With PBE, we obtain for a thin film exposing the (100) face of vanadium dioxide (thickness ≈ 9 Å) a lattice constant a of 2.838 Å, a lattice constant b of 4.584 Å, a mean distance to the nearest neighbour of 1.838 Å and a height between the outermost atoms of 8.832 Å.

With PBE, we obtain for the (010) surface of GeSiO4 (Cc, monoclinic) (8.9-Å-thick slab) an ionization potential of 8.4 eV.

Calculations on an atomically thin sheet of SnMgI4Br2 with PBE yield an electron affinity of 5.3 eV.

With PBEsol, we obtain for the (010) surface of CoWP (cobalt tungsten phosphide) (Pnma, orthorhombic) (3.8-Å-thick slab) a density of states within about 0.2 eV of the Fermi level of 1.055 states/eV per atom.

Calculations on substitutional Cl on the O site (site 2 of 2) in ZrHfGe2O8 (I-4, tetragonal) (1/16 substitution) with PBEsol yield a lattice constant a of 4.980 Å, a lattice constant c of 10.63 Å, a mean distance from the doped site to its nearest neighbour of 2.343 Å and a change in volume per atom of 6.124 %.

Calculations on a sheet of γ-InSe (R3m) (3 layers) with PBE+D3(BJ) yield a mean distance to the nearest neighbour of 2.662 Å, a height between the outermost atoms of 21.98 Å and a mean spacing of the layers of 8.304 Å.

Calculations on ScCu2InO4 (scandium copper indium oxide) (C2/m, monoclinic) with MACE-MPA-0+D3(BJ) (machine-learned potential) (remark: without LO-TO splitting) yield a top optical phonon of 654 cm⁻¹.

Calculations on the neutral Sn vacancy (site 1 of 3) in Sn3SiGe4 (P3m1, trigonal) (32-atom supercell, elemental reference states) with LDA (remark: doubtful: it includes the strain energy of another functional's geometry) yield a defect formation energy of 2.9 eV.

Calculations on an atomically thin sheet of HfZrSe4 (hafnium zirconium selenide) (C2/m, monoclinic) (N = 2 layers) with LDA yield an electron affinity of 5.5 eV.

With r²SCAN, we obtain for Mg3Cd2Be3S8 (magnesium cadmium beryllium sulfide) (Cmm2, orthorhombic) a volume of 20 Å³ per atom.

With MACE-MPA-0 (machine-learned potential), we obtain for cubic barium titanate (Pm-3m, cubic) a highest zone-centre vibration of the computed cell of 716.2 cm⁻¹.

Calculations on the (001) surface of HfTa2Si6 (hafnium tantalum silicide) (C222, orthorhombic) (13.3-Å-thick slab) with r²SCAN yield a mean distance to the nearest neighbour of 2.577 Å, a distance between the film's outermost nuclei of 11.23 Å and a shortest distance between two atoms of 2.550 Å.

With LDA, we obtain for the (111) surface of tantalum (Im-3m, cubic) (6.7-Å-thick slab) a calculated band gap of 0.0 eV. When bulk Ta (Im-3m) is measured, the band gap is 0 eV (a metal, no gap).

With PBEsol, we obtain for the (10-10) surface of Zr3CN2 (P-3m1, trigonal) (5.6-Å-thick slab) a mean distance to the nearest neighbour of 2.079 Å, a distance between the film's outermost nuclei of 4.229 Å and a shortest distance between two atoms of 2.030 Å.

With PET-OMat-S (machine-learned potential), we obtain for Ru2HgSi (ruthenium mercury silicide) (P4/mmm, tetragonal) a volume of 15 Å³ per atom.

With HSE06@PBE, we obtain for the (010) surface of Ge2STe (Cm, monoclinic) (9.9-Å-thick slab) a calculated smallest direct gap of 1.062 eV.

Calculations on a sheet of 1T-HfSe2 (P-3m1) (1 layer) with PBE yield a calculated smallest direct gap of 1.542 eV. In the lab, bulk HfSe2 (1T, P-3m1) shows a smallest direct gap of 2.02 eV (reflectivity).

With PBE, we obtain for the (100) surface of Mg-W compound MgW (Cmmm, orthorhombic) (6.7-Å-thick slab) a work function of 3.6 eV.

Calculations on LaLu3N4 (lanthanum lutetium nitride) (Pm-3m, cubic) with optB88-vdW (remark: doubtful: it includes the strain energy of another functional's geometry) yield an energy of mixing from LuN and LaN in the Fm-3m structure of 173.0 meV/atom.

Calculations on the (10-10) surface of wurtzite GaN (P63mc) (5.5 Å film) with r²SCAN (remark: doubtful: it includes the strain energy of another functional's geometry) yield a surface energy of 1.9 J/m².

With PBE, we obtain for InGaP2 (indium gallium phosphide) (Cm, monoclinic) an energy of formation of -0.3 eV per atom.

With PBEsol, we obtain for a neutral Nb-on-Ta antisite defect in Li2TaNbO6 (lithium tantalum niobium oxide) (R3, rhombohedral) (40-atom supercell, elemental reference states) a defect formation energy of 0.5 eV.

With PBE, we obtain for the Ru-Rh-Ag-Al compound RuRhAgAl (F-43m, cubic) a lattice constant a of 6.183 Å.

With MACE-MPA-0 (machine-learned potential), we obtain for the (11-20) surface of Mg3HgS2Se2 (P3m1, trigonal) (8.3-Å-thick slab) a surface energy of 0.4 J/m².

Calculations on a sheet of Sn2S3Se (Cm) (1 layer) with PET-MAD-S 1.6+D3(BJ) (machine-learned potential) yield a cleavage energy of 0.3 J/m².

Calculations on Lu2Si4TaNbO16 (P-4m2, tetragonal) with MACE-MPA-0 (machine-learned potential) yield a shear modulus (Hill average) of 93.90 GPa, a Young's modulus (Hill average) of 244.1 GPa, a highest zone-centre vibration of the computed cell of 1037 cm⁻¹, an energy of mixing from LuSi2NbO8 and LuSi2TaO8 in the I-4m2 structure of 0.052 meV/atom, a Poisson's ratio (Hill average) of 0.300 and a longitudinal speed of sound in a polycrystal of 7.295 km/s.

Calculations on an atomically thin sheet of In2SeS (Pm, monoclinic) (N = 2 layers) with PBE+D3 yield an ionization potential of 5.9 eV.

With PBEsol, we obtain for substitutional Te on the P site in gallium phosphide (1/16 substitution) a calculated widest gap near the Fermi level of 1.203 eV and a calculated gap between filled and empty levels of 0.000 eV. Experimentally, undoped GaP (zincblende, F-43m) has a band gap of 2.3 eV (300 K).

Calculations on an atomically thin sheet of GaIn5Te4Se2 with PBEsol yield an energy of formation of -0.3 eV per atom.

With PBE, we obtain for a thin film exposing the (0001) face of antimony (ca. 11 Å thick, outermost antimony exchanged for arsenic) (remark: doubtful) a density of states within about 0.2 eV of the Fermi level of 0.158 states/eV per atom.

With PBE, we obtain for Hf2TiC3 (hafnium titanium carbide) (P-3m1, trigonal) a bulk modulus of 240 GPa.

With PBE, we obtain for the (11-20) surface of AlGaNAs (R3m, rhombohedral) (7.1-Å-thick slab) an ionization potential of 4.8 eV.